Calculated properties

We ran HSE06 on tetragonal Ag₂ZnBr₄ (I-4) and found that its theoretical band gap is 3.4 eV.

We ran HSE06 on orthorhombic SiGe (Pnnm) and found that its theoretical band gap is 0.9 eV. In the lab, Si0.5Ge0.5 (alloy, amorphous) shows an optical gap of 1.45 eV (film, hydrogenated a-Si,Ge:H, about 50 at.% Ge, glow discharge, Tauc plot).

We ran LDA on marcasite-type RuSb₂ (Pnnm) and found that its theoretical band gap is 0.0 eV. Experiment gives RuSb2 (Pnnm) a band gap of 0.29 eV (marcasite, single crystal, electrical resistivity).

When monoclinic ZnAl₂SnN₄ (Pm) is calculated with r2SCANh, the theoretical band gap is 2.0 eV.

When rhombohedral Cd₃ZnS₂Te₂ (R3m) is calculated with HSE12, the theoretical band gap is 1.2 eV.

We ran AK13 on monoclinic Sc₂B₂O₄SeS (Cm) (fixed Y₂B₂O₄SeS cell) and found that its theoretical band gap is 2.5 eV.

When rhombohedral Sn₅SSe₂Te₂ (R-3m) (fixed Pb₅SSe₂Te₂ cell) is calculated with HSE06, the theoretical band gap is 0.2 eV.

We ran SCAN on cubic YScPd₂ (Fm-3m) (fixed YScCu₂ cell) and found that its theoretical band gap is 0.0 eV.

We ran DD-r2SCANH on tetragonal MgCdSe₂ (P-4m2) and found that its theoretical band gap is 3.0 eV.

When orthorhombic MnAlGe (Pnma) is calculated with HSE06, the theoretical band gap is 1.7 eV. Measurements on MnAlGe (P4/nmm) find a band gap of 0 eV (metallic, no gap).

We ran M11 on tetragonal AlAs (P4₂/mnm) (-1.2% uniaxial deformation along [110]) and found that its theoretical band gap is 6.1 eV. In the lab, unstrained AlAs (F-43m) shows a band gap of 2.16 eV (298 K).

When tetragonal Rb₂Ca₂AsSb (P4mm) is calculated with HSE06, the theoretical band gap is 2.1 eV.

When trigonal Sc₂YAlN₄ (P3m1) (fixed Sc₂InAlN₄ cell) is calculated with rSCAN, the theoretical band gap is 2.9 eV.

We ran DD-RSH-CAM on SrTiN2 (P4/nmm) and found that its theoretical band gap is 2.1 eV. Experiment gives it a band gap of 1.63 eV (polycrystal, optical absorption edge).

We ran HISS on tetragonal Ba₂MoZnN (P4/mmm) and found that its theoretical band gap is 0.0 eV.

We ran PBEsol on orthorhombic InAl₂PAs₂ (Immm) and found that its theoretical band gap is 0.0 eV.